Hf2TiAlC4 [Pmmm] / optPBE-vdW / volume 11.6 Å³/atom
Ti2Ta2Mo [P-1] / HSE12s / volume 17.1 Å³/atom
TaNb3SbN3 [Cm] / PBEsol / volume 14.1 Å³/atom
In4BiSb2Se [I-42m], -1% biaxial strain in the (100) plane / PET-OMAD-S (machine-learned potential) / volume 34.4 Å³/atom
Ta2WSiC4 [P3m1], +0.8% biaxial strain in the (0001) plane / MACE-MPA-0 (machine-learned potential) / volume 12.9 Å³/atom
CaMgRh2N2 [Fmmm] / HISS / volume 14.3 Å³/atom
Ba2ZnCd3O6 [C2] / r2SCAN+D3(BJ)-ATM / volume 15.2 Å³/atom
ordered Mg0.25Cd0.5Zn0.25O [Cm] / PBEsol+D3(BJ) / volume 13.6 Å³/atom
CaPt3P [P4mm] / vdW-DF2 / volume 19.7 Å³/atom
SrGe2Cl6 [C2/m] / SCAN+rVV10 / volume 26.2 Å³/atom
ordered Cd0.8Zn0.2S0.2Te0.8 [R3m], -0.5% biaxial strain in the (11-20) plane / Stillinger-Weber (force field) / volume 30.7 Å³/atom
TiAu4 [I4/m] / r2SCAN / volume 17.0 Å³/atom
Pd5SnSi [P4/mmm] / PBEsol / volume 15.4 Å³/atom
BiTlF6 [R-3] / PBEsol (remark: doubtful) / volume 19.4 Å³/atom
ZrRh2Li [P4/mmm] / vdW-DF-cx / volume 14.8 Å³/atom
In4Co4BiSb3 [P-43m] / r2SCAN / volume 19.8 Å³/atom
In2Sn [P63/mmc] / TM / volume 25.4 Å³/atom
BeZnPb2P2As2 [P1] / PET-OMat-S (machine-learned potential) / volume 24.2 Å³/atom
Ba4CuZn [P4/mmm] / HSE06 / volume 43.5 Å³/atom
BaPb2V6O18 [C2] / N12 / volume 15.2 Å³/atom
NbZn2Ga [P4/mmm], -0.75% uniaxial strain along [100] / HSE06 / volume 15.1 Å³/atom
Hg5AuCu2 [I4/mmm] / r2SCAN+SOC / volume 18.6 Å³/atom
orthorhombic tridymite (silica) [C2221], +1% biaxial strain in the (001) plane / non-SCC DFTB (tight binding) / volume 14.2 Å³/atom; vs experiment: unstrained SiO2 (C2221): volume = 15.08 Å³/atom (diffraction)
ordered Zr2.5Ti0.5Sn [I4/mmm] / AM05 / volume 20.8 Å³/atom